Computed values

## WMo (space group Cmmm), +1.5% uniaxial strain along [001]
LAK results
lowest zone-center optical phonon frequency (negative if imaginary): 111.6 1/cm

## Cl₂Co, 2D slab
GGA-PBE results
lowest zone-center optical phonon frequency (negative if imaginary): 149.4 1/cm

## monoclinic O₂Zr (space group P2₁/c, #14)
GGA-PBEsol results
lowest zone-center optical phonon frequency (negative if imaginary): 107.1 1/cm

## cubic perovskite CaO₃Ti, at 8 GPa
PBEsol+U results
lowest zone-center optical phonon frequency (negative if imaginary): -73.66 1/cm

## Cd₂Te₃Zn (space group I4̄m2, #119)
r²SCAN results
lowest zone-center optical phonon frequency (negative if imaginary): 35.63 1/cm

## Ba₂MoO₆Ti (space group Fm3̄m, #225)
CHGNet 0.3.0 (machine-learned potential) results
lowest zone-center optical phonon frequency (negative if imaginary): 33.34 1/cm

## InGaAlP3 (space group P63mc)
PET-OMat-S (machine-learned potential) results
lowest zone-center optical phonon frequency (negative if imaginary): 38.87 1/cm

## BaO₆SrTi₂ (space group P4/mmm, #123)
PET-MAD-S 1.6 (machine-learned potential) results
lowest zone-center optical phonon frequency (negative if imaginary): -154.7 1/cm

## BiAlPAs (space group Pmm2)
SevenNet-l3i5 (machine-learned potential) results
lowest zone-center optical phonon frequency (negative if imaginary): 11.86 1/cm

## CuAu-ordered AlGaN₂, +3% uniaxial strain along [001], other dimensions held
GGA-PBE results
lowest zone-center optical phonon frequency (negative if imaginary): 243.2 1/cm
direction-averaged optical dielectric constant: 5.346
orientationally averaged refractive index in the long-wavelength limit: 2.312
linear birefringence (e-ray index minus o-ray index): -0.002
lab value: Al0.5Ga0.5N (alloy, P63mc): electronic permittivity = 4.4 (film, in the basal plane, infrared ellipsometry)

## Hf₂O₉Pb₃Zr (space group Amm2, #38)
SevenNet-l3i5 (machine-learned potential) results
lowest zone-center optical phonon frequency (negative if imaginary): -58.88 1/cm

## Cl₆PbZn (space group R3̄, #148)
MACE-MPA-0 (machine-learned potential) results
lowest zone-center optical phonon frequency (negative if imaginary): 53.78 1/cm

## AlAsInP (space group P3m1, #156), +3% uniaxial strain along [11-20]
GGA-PBE results
lowest zone-center optical phonon frequency (negative if imaginary): 67.12 1/cm

## Cd2Sn2SeTe3 (space group P4/mmm)
MACE-MPA-0 (machine-learned potential) results
lowest zone-center optical phonon frequency (negative if imaginary): -52.56 1/cm

## Al₄As₃Sb (space group P4̄3m, #215)
GGA-PBEsol results
lowest zone-center optical phonon frequency (negative if imaginary): 78.24 1/cm

## AlGa₂InO₆ (space group R3, #146)
MACE-MPA-0+D3(BJ) (machine-learned potential) results
lowest zone-center optical phonon frequency (negative if imaginary): 147.2 1/cm

## Al₂LaLuO₆ (space group R32, #155)
GGA-PBE results
lowest zone-center optical phonon frequency (negative if imaginary): -108.9 1/cm
direction-averaged optical dielectric constant: 4.441
orientationally averaged refractive index in the long-wavelength limit: 2.107
linear birefringence (e-ray index minus o-ray index): -0.033

## bct C (space group I4/mmm, #139)
GGA-PBEsol results
lowest zone-center optical phonon frequency (negative if imaginary): 755.4 1/cm

## 4H-Ge (space group P63/mmc), +3% biaxial strain in the (10-10) plane, other dimensions held
PET-MAD-S 1.6 (machine-learned potential) results
lowest zone-center optical phonon frequency (negative if imaginary): 49.24 1/cm

## As₃SbSeTe₅ (space group Cm, #8)
PET-OMat-S (machine-learned potential) results
lowest zone-center optical phonon frequency (negative if imaginary): -35.19 1/cm

## MgS₂Se₂Zn₃ (space group P3m1, #156), -0.75% uniaxial strain along [0001]
MACE-MPA-0 (machine-learned potential) results
lowest zone-center optical phonon frequency (negative if imaginary): 43.94 1/cm

## ZnSiN2 (space group R3m), -3% biaxial strain in the (0001) plane
GGA-PBE results
lowest zone-center optical phonon frequency (negative if imaginary): 159.5 1/cm

## Ag₄AsCl (space group R3̄m, #166)
PET-MAD-S 1.6 (machine-learned potential) results
lowest zone-center optical phonon frequency (negative if imaginary): -27.49 1/cm

## AlB₂GaN₄ (space group P6̄m2, #187)
PBE+D3(BJ) results
lowest zone-center optical phonon frequency (negative if imaginary): -234.9 1/cm